Simulation summary

Formula & Space group & Case & Functional & Remark & Calculated lowest direct band-gap energy E$_{dir}$ [eV] & experiment \\
\hline
SnGeS$_2$Se$_2$ & No. 8 & 2D sheet, 2 layers & HSE06@PBE & doubtful: the step to a band edge, which was taken from another method's bands, may not hold here & 1.022 & - \\
MgCdZn2Te4 & Cm & (010) surface, 6.6 Å film & PBE0@PBE & - & 3.308 & - \\
PbGeO$_3$ & No. 12 & - & DFT (LDA) & - & 1.365 & - \\
BiSbTe$_3$ & No. 11 & 2D sheet, 2 layers & PBE+D3(BJ) & - & 0.505 & - \\
SnPtS$_2$Se$_2$ & No. 10 & - & PBE0@PBE & - & 1.676 & - \\
Sc$_5$InN$_6$(100) surface & No. 12 & 6.8 Å film & DFT-PBEsol & - & 0.720 & - \\
wurtzite MgSe & P63mc & (11-20) surface, 10.6 Å film & HSE06@PBE & - & 3.731 & bulk MgSe (zincblende, F-43m): band gap = 4.0 eV \\
WMoS$_4$ & No. 51 & 2D sheet, 2 layers & HSE06@PBE & - & 2.164 & bulk Mo0.5W0.5S2 (alloy, 2H, P63/mmc): smallest direct gap = 1.94 eV (80 K, reflectance spectroscopy) \\
Mo$_2$S$_3$Se & No. 8 & - & vdW-DF & - & 1.446 & - \\
W$_2$S$_3$Se & No. 6 & 2D sheet, 1 layer & HSE06@PBE & - & 2.409 & - \\
rock-salt MgS(001) surface & - & 13.1 Å film & DFT (LDA) & - & 2.879 & - \\
α-cristobalite SiO$_2$ & - & - & DFT-PBEsol & - & 5.639 & SiO2 (P42/mnm): optical gap = 8.75 eV (single crystal, 290 K, optical absorption threshold) \\
GaAlO$_3$(0001) surface & No. 148 & 13.4 Å film & DFT-PBE & - & 3.504 & GaAlO3 (alloy, R-3c): band gap = 6.45 eV (film, XPS energy-loss onset) \\
Ga4AlP5 & Imm2 & - & DFT-PBEsol & - & 1.636 & - \\
bct C(101) surface & No. 139 & 8.6 Å film, hydrogen-capped & r2SCAN+D4 & - & 3.609 & bulk C (diamond, Fd-3m): smallest direct gap = 7.3 eV (Γ25'v to Γ15c) \\
ScInN2 & P4/mmm & - & DFT-PBEsol & - & 0.623 & - \\